Calculated properties

At the WC level, Ag in Im-3m shows an average volume per atom of 16.9 Å3/atom. In experiments on Ag (Fm-3m), the volume is 17.06 Å³/atom (diffraction).

According to HSE06, CsCl-type lead selenide has a DOS within ~0.2 eV of EF of 0.229 states/eV per atom and an average Fermi velocity of 4.900 10⁵ m/s.

According to EAM (force field), Ti3Fe2Pd in P4/mmm, no. 123 (+3% (001) biaxial strain, out-of-plane dimension fixed) has a strain energy of 21.94 meV atom⁻¹ and an average of the two in-plane principal stresses (tension taken as positive) of 7.491 GPa.

At the r2SCAN+rVV10 level, Sn4WSe10 in R3m shows an average volume per atom of 24.4 Å3/atom.

According to LC-ωPBE, Sc2O3 in P63/mmc (on the lattice of Ga2O3) has a theoretical electronic band gap of 10.51 eV. Experiment gives unstrained Sc2O3 (Ia-3) a band gap of 5.7 eV.

According to PBEsol, ScTaZn4 in P6_3mc, no. 186 has a softest optical mode frequency at q = 0 (negative if unstable) of 49.65 cm^-1.

According to r²SCAN, WRu3CoSi5 in P4mm (-2.4% biaxial strain in the (001) plane) has a theoretical electronic band gap of 0.00 eV.

According to PET-OMAD-S (machine-learned potential), Cu2ZnSiSSe3 in Cc, no. 9 has a Hill-averaged shear modulus GH of 30.44 GPa, a Young's modulus (Voigt–Reuss–Hill average) of 80.35 GPa, a frequency of the highest optical mode at Γ in the computed cell of 449.7 cm^-1, an energy measured from that of the Cm ordering with an unlike-pair fraction of 67% of 3.121 meV atom⁻¹, a νH of 0.320 and an isotropic aggregate VP of 4.742 km/s.

At the PET-OMat-S (machine-learned potential) level, TaReGe in P-62m (remark: without LO-TO splitting) shows a highest Γ-point phonon frequency of 300 cm^-1.

At the BEEF-vdW level, ordered In0.875Ga0.125Se0.5S0.5 in P3m1, no. 156 shows a theoretical minimum direct band gap of 0.773 eV.

According to AM05, Sc5AsSe4 in Immm, no. 71 has a DOS within ~0.2 eV of EF of 0.551 states/eV per atom.

At the PET-MAD-S 1.6 (machine-learned potential) level, MgSc4Al5 in P4/mmm, no. 123 ((001) biaxial strain, ε = +3%) shows an average volume per atom of 19.2 Å3/atom.

According to SevenNet-0 (machine-learned potential), HgLi2AcBi2 in P-3m1 has a softest optical mode frequency at q = 0 (negative if unstable) of 26.37 cm^-1.

At the MS1 level, Pt5AgP in P4/mmm shows an average volume per atom of 15.1 Å3/atom.

At the AM05 level, ordered HgS0.4Se0.4Te0.2 in C2/m, no. 12 shows a DOS within ~0.2 eV of EF of 0.348 states/eV per atom.

At the r²SCAN level, alpha-NbPd3 ((001) biaxial strain, ε = -2.4%) shows an average Fermi velocity of 4.814 10⁵ m/s, a strain energy of 18.47 meV atom⁻¹ and an average of the two in-plane principal stresses (tension taken as positive) of -8.410 GPa.